Calculated properties

rVV10 predicts that trigonal RhMo2S2Se4 [#156] has a density of 5.904 g/cm³, a mean distance to the nearest neighbour of 2.514 Å, a lattice constant a of 3.362 Å, a lattice constant c of 19.39 Å and a mean distance from the Rh site to its 6 nearest neighbours of 2.425 Å.
DFT-LDA gives tetragonal In2BeSiN4 [#121] a mean electron effective mass of 0.20 m_e.
r2SCAN meta-GGA gives orthorhombic SnAu2K2Te4 [#21] a formation energy of -0.49 eV/atom.
BLYP gives cubic Y2Si2O7 [#227] a mean electron effective mass of 0.38 m_e.
EAM (force field) gives Pt5Ni3 [Cmmm] a bulk modulus of 234 GPa.
PET-OMat-S (machine-learned potential) gives Ti6CrOsRu4 [Immm] a lowest optical phonon at the zone centre (negative if imaginary) of 131.9 cm⁻¹.
DSH gives GaBN2 [P3m1] (+1% biaxial strain in the (0001) plane) a calculated band gap of 5.25 eV.
DFT (PBEsol) gives Sn2Pb2GeSTe4 [Imm2] (+0.5% biaxial strain in the (001) plane) a volume of 30.3 Å³/atom.
DFT-LDA gives Pt2Si3 [P-3m1] a density of states within about 0.2 eV of the Fermi level of 0.448 states/eV per atom.
PBEsol+SOC predicts that Sc2Co2Zn [Immm] has a calculated band gap of 0.00 eV.
DFT (PBEsol) predicts that hexagonal AuSrAs [#187] (P = 2 GPa) has a density of states within about 0.2 eV of the Fermi level of 0.156 states/eV per atom.
DFT-LDA predicts that hexagonal SnKP [#186] has an elastic Debye temperature of 267.5 K.
vdW-DF-cx gives PtRuCu2Al6 [P3m1] (remark: doubtful: it includes the strain energy of another functional's geometry) a formation energy of -0.45 eV/atom.
rev-vdW-DF2 gives hexagonal Ga4TeSe3 [#186] (uniaxially strained by +0.5% along [1-100]) a volume of 26.4 Å³/atom.
DFT-LDA predicts that triclinic MnPbLi2Cl6 [#2] (parallel spin alignment) has a net magnetic moment of 0.50 μB/atom.
DFT (PBEsol) gives Co2Ni3Pt5Cu6 [P1] (P1 order with 59% unlike pairs) a formation energy of -0.02 eV/atom.
SOGGA11 gives monoclinic Co2Ti4ScY [#6] (P = 2.5 GPa) (remark: doubtful: the average over energy may be far from the value at the Fermi level itself, and can even change the other way) a density of states within about 0.2 eV of the Fermi level of 1.278 states/eV per atom.
mBEEF gives WNb2S4Se2 [P-6m2] (remark: doubtful: it includes the strain energy of another functional's geometry) a formation energy of -0.86 eV/atom.
DFT (PBEsol) predicts that cubic Y2SbTe [#227] has a density of states within about 0.4 eV of the Fermi level of 0.391 states/eV per atom.
r²SCAN-L gives Pb2Cd3SeTe4 [I4mm] (remark: doubtful: it includes the strain energy of another functional's geometry) a formation energy of -0.43 eV/atom.
MACE-MPA-0 (machine-learned potential) predicts that orthorhombic Pt2Co3Fe3 [#25] has a lowest optical phonon at the zone centre (negative if imaginary) of 54.87 cm⁻¹.
r2SCAN meta-GGA gives orthorhombic CoLa2O4 [#64] (FM ordering) a density of states within about 0.4 eV of the Fermi level of 0.182 states/eV per atom, a spin polarisation near the Fermi level of -61.54 % and a largest spin moment on one atom of 2.070 μB. Measurements on CoLa2O4 (Cmce) find an ordered moment of 2.9 μB (for Co).
rMS-RPBEl predicts that orthorhombic Co2MoHfSi4 [#47] has a density of states within about 0.2 eV of the Fermi level of 0.510 states/eV per atom.
MACE-MPA-0 (machine-learned potential) gives monoclinic Mo3Ta4 [#12] (-0.5% (001) biaxial strain) an energy relative to the unstrained cell of 1.099 meV/atom and a mean in-plane stress, positive in tension of -2.091 GPa.
vdW-DF2 gives tetragonal Mo4Ti3 [#139] (P = 2.5 GPa) a volume of 16.7 Å³/atom.
MACE-MPA-0 (machine-learned potential) predicts that orthorhombic Pd4Pt3Fe4Mn [#47] (remark: not the ground state) has a formation energy of -0.17 eV/atom.
r2SCAN meta-GGA predicts that triclinic AuCdF5 [#2] (-2.25% (001) biaxial strain) has a calculated band gap of 2.53 eV.
DFT (PBEsol) predicts that tetragonal BiFeCu [#129] has a density of 10.82 g/cm³, a mean distance to the nearest neighbour of 2.620 Å, a lattice constant a of 3.926 Å, a lattice constant c of 6.536 Å and a mean distance from the Bi site to its 9 nearest neighbours of 2.831 Å.
SevenNet-l3i5 (machine-learned potential) predicts that orthorhombic NiLaCd2 [#63] (uniaxially strained by +1.5% along [010]) has a volume of 22.5 Å³/atom.
DFT (PBEsol) predicts that trigonal Al3Cu4PtCo2 [#156] has a density of states within about 0.2 eV of the Fermi level of 0.806 states/eV per atom, a spin polarisation near the Fermi level of -26.41 % and a largest spin moment on one atom of 0.982 μB.
MACE-MPA-0 (machine-learned potential) predicts that hexagonal Sn2InAg3 [#191] has an elastic constant C44 of 5.24 GPa, a Poisson's ratio (Hill average) of 0.401, a longitudinal speed of sound in a polycrystal of 2.811 km/s, a transverse speed of sound in a polycrystal of 1.141 km/s and an elastic Debye temperature of 132.0 K.
r²SCAN+D3(BJ) predicts that triclinic C12H12Br4CuN2 [#2] (P = 8 GPa) has a lattice constant a of 5.985 Å, a lattice constant b of 7.292 Å, a lattice constant c of 7.711 Å, a density of 3.197 g/cm³, a mean distance to the nearest neighbour of 1.298 Å and a shortest distance from Cu to its first shell of neighbours of 2.367 Å. As measured, C12H12Br4CuN2 (P-1) has a = 6.244, b = 7.459, c = 9.59 Å (single crystal, 120 K, single-crystal X-ray diffraction, on the paper's own axes).